Calculated properties

Task: estimate the DFT-PBEsol result for MgCdTe2 (P3m1, no. 156).
Answer: volume 33.8 Å³/atom

Task: estimate the DFT-PBEsol result for orthorhombic strontium hydride.
Answer: volume 14.2 Å³/atom
Experimentally, it has a volume of 14.93 Å³/atom (293 K, diffraction).

Q: What does DFT-r2SCAN give for RuB2 (Pmmn)?
A: The volume is 9.0 Å³/atom.
Experiment gives it a volume of 8.97 Å³/atom (diffraction).

Task: estimate the PET-MAD-S 1.6+D3(BJ) (machine-learned potential) result for ZnSnS3 (R3c, no. 161).
Answer: volume 19.8 Å³/atom